DFT results

Within PET-OMAD-S (machine-learned potential), TaNbW4 (P-1) is found to have a volume of 16 Å³ per atom. Within EAM (force field), Cu4Al (No. 164) is found to have a volume of 12 Å³ per atom. YScZr6Cu4 (No. 107) was studied in DFT-r2SCAN, where its volume equals 20 Å³ per atom. KBaSb (No. 216) was studied in PET-MAD-S 1.6 (machine-learned potential), where its volume equals 46 Å³ per atom. Ru2Ni3Si5 (No. 65) was studied in MACE-MPA-0 (machine-learned potential), where its volume equals 12 Å³ per atom. Within PBE0, hafnium titanate (HfTiO4) (No. 109) is found to have a volume of 11 Å³ per atom. Nb5Mn4Ru (No. 123) was studied in DFT-PBEsol, where its volume equals 14 Å³ per atom. KRuPb2O6 (No. 14) was studied in MACE-MPA-0 (machine-learned potential) (remark: doubtful), where its volume equals 16 Å³ per atom. Sc8PdCu2 (No. 12) was studied in PET-MAD-S 1.6 (machine-learned potential), where its volume equals 21 Å³ per atom. W7Ni6 (No. 166) was studied in PET-OMat-S (machine-learned potential), where its volume equals 13 Å³ per atom. ZrNbMn2 (P4/mmm) was studied in MACE-MPA-0 (machine-learned potential), where its volume equals 15 Å³ per atom. Within DFT-PBEsol, CoFe2Se4 (No. 12) is found to have a volume of 15 Å³ per atom. Within PET-OMAD-S (machine-learned potential), In2AlAsSb2 (P1) is found to have a volume of 30 Å³ per atom. Within DFT-HSE06, Ca2Al3Se6 (C2/m) is found to have a volume of 23 Å³ per atom. Within PET-MAD-S 1.6 (machine-learned potential), K3ScH6 (C2/m) is found to have a volume of 18 Å³ per atom. Within DFT-PBEsol, CdHgS2 (No. 123) is found to have a volume of 20 Å³ per atom. SrMg2Rh2 (No. 127) was studied in DFT-r2SCAN, where its volume equals 19 Å³ per atom. Na4AlGaF10 (No. 12) was studied in DFT-PBEsol (remark: doubtful: it relaxed to a cell whose proportions differ from the given one's by over 8%), where its volume equals 13 Å³ per atom. Within PET-OMAD-S (machine-learned potential), TiMoGe4 (No. 31) is found to have a volume of 16 Å³ per atom. MgScCuZn (No. 216) was studied in PET-OMat-S (machine-learned potential), where its volume equals 17 Å³ per atom. When KCl (Fm-3m) is measured, the volume is 31.15 Å³/atom (diffraction). Within LAK, potassium chloride (KCl) is found to have a volume of 30 Å³ per atom. LaRuGe3 (No. 107) was studied in DFT-r2SCAN, where its volume equals 20 Å³ per atom. Within DFT-PBEsol, BaMg5Ga2 (No. 71) is found to have a volume of 25 Å³ per atom. Within SevenNet-l3i5 (machine-learned potential), Sr6Sn2O (No. 164) is found to have a volume of 32 Å³ per atom.